Computed values

Task: estimate the PBEsol result for InScO3 (space group Cm, no. 8).
Answer: incompressibility 144 GPa

Q: What does HSE06@PBE give for tetragonal lithium indate ((001) in-plane biaxial strain of -1.2%)?
A: The theoretical minimum direct band gap is 4.080 eV.

Q: What does PBEsol give for AlGaInScO6 (space group R3, no. 146)?
A: The a is 5.169 angstrom, the c-axis lattice parameter is 13.75 angstrom, the D_calc is 5.520 g/cc, the mean nearest-neighbour distance is 1.965 angstrom, the shortest In–neighbor distance in the first coordination shell is 2.083 angstrom and the largest In–ligand distance in the first coordination shell is 2.289 angstrom.

Task: estimate the PET-MAD-S 1.6 (machine-learned potential) result for In2Ag9Au (space group Cmmm, no. 65).
Answer: softest optical mode frequency at q = 0 (negative if unstable) 42.69 cm-1

Task: estimate the HSE06@PBE result for Sr6CGeO2 (space group Imm2, no. 44).
Answer: theoretical minimum direct band gap 1.282 eV

Task: estimate the PET-MAD-S 1.6 (machine-learned potential) result for Pb2SeTe (space group R-3m, no. 166) (remark: without LO-TO splitting).
Answer: highest-frequency Γ mode without LO–TO splitting 120 cm-1

Q: What does r²SCAN give for TiLa2PbO6 (space group R-3, no. 148)?
A: The direction-averaged hole mass m_h (harmonic mean) is 0.836 m₀.

Q: What does GW (G0W0 from PBE) give for PbTe (space group P63/mmc) (remark: doubtful: the step to a band edge, which was taken from another method's bands, may not hold here)?
A: The theoretical minimum direct band gap is 0.413 eV.
In the lab, PbTe (rocksalt, Fm-3m) shows a smallest direct gap of 0.32 eV (300 K).

Task: estimate the r2SCAN0 result for cesium lithium lanthanum chloride (space group P4/mmm, no. 123) ((001) biaxial strain, ε_∥ = -3%, ε_⊥ = 0).
Answer: theoretical energy band gap 5.91 eV

Q: What does LDA give for fluorite-type SnO2 (space group Fm-3m)?
A: The V/N is 11.0 Å3/atom.
As measured, SnO2 (P42/mnm) has a volume of 11.91 Å³/atom (diffraction).

Task: estimate the PBE result for Ti2HfBa3O9 (space group P4mm, no. 99) ((001) in-plane biaxial strain of -1.2%).
Answer: a 4.047 angstrom, c-axis lattice parameter 12.57 angstrom, D_calc 6.695 g/cc, mean nearest-neighbour distance 2.140 angstrom, shortest O–neighbor distance in the first coordination shell 1.844 angstrom and largest O–ligand distance in the first coordination shell 2.216 angstrom

Task: estimate the r²SCAN result for MoPbBa2O6 (space group P4/mmm, no. 123).
Answer: magnetic moment per atom 0.10 μ_B/atom